First-principles data

Task: estimate the GGA-PBEsol result for ZrWCoSi₂ (space group #119) (-1.5% biaxial strain in the (110) plane).
Answer: density of states within about 0.2 eV of the Fermi level 0.864 states/eV per atom, spin polarisation near the Fermi level -31.56 %, largest spin moment on one atom 0.768 μB, energy relative to the unstrained cell 7.310 meV/atom and mean in-plane stress, positive in tension -5.170 GPa

Q: What does HSE06 give for Y₂NS (space group #160)?
A: The density of states within about 0.2 eV of the Fermi level is 0.395 states/eV per atom and the mean Fermi velocity is 4.320 10⁵ m/s.

Q: What does MACE-MPA-0 (machine-learned potential) give for Sr2HfSe4 (space group I4/mmm) (on the lattice of Ba2HfSe4) (remark: without LO-TO splitting)?
A: The highest zone-center phonon is 221 cm-1.

Q: What does GAM give for lutetium tantalate (LuTaO₄) (space group #88)?
A: The theoretical band gap is 4.40 eV.

Q: What does MS2 give for boron phosphide (BP) (space group #194)?
A: The volume is 10.1 Å³/atom.
As measured, BP (F-43m) has a volume of 11.68 Å³/atom (diffraction).

Task: estimate the HSE06 result for FePd3Al4 (space group P4/mmm) (remark: without LO-TO splitting).
Answer: highest zone-center phonon 423 cm-1

Task: estimate the optB88-vdW result for Hf₃GeO₈ (space group #71).
Answer: theoretical band gap 2.11 eV

Task: estimate the HSE06 result for AlInAsSb (space group #160) (remark: doubtful: it includes the strain energy of another functional's geometry).
Answer: formation energy -0.35 eV/atom

Task: estimate the r²SCAN result for Cs₃Au₂Cl (space group #123).
Answer: mean electronic relative permittivity 4.135, long-wavelength refractive index (mean over directions) 2.034 and birefringence (extraordinary less ordinary index) -0.116

Q: What does r²SCAN give for Pb₅S₄Se (space group #12)?
A: The theoretical smallest direct gap is 0.688 eV.

Task: estimate the GGA-PBEsol result for MgZn₃Se₂Te₂ (space group #8).
Answer: bulk modulus 51 GPa

Task: estimate the PBEsol+DMFT result for TaCo₂B₂ (space group #69).
Answer: theoretical band gap 0.00 eV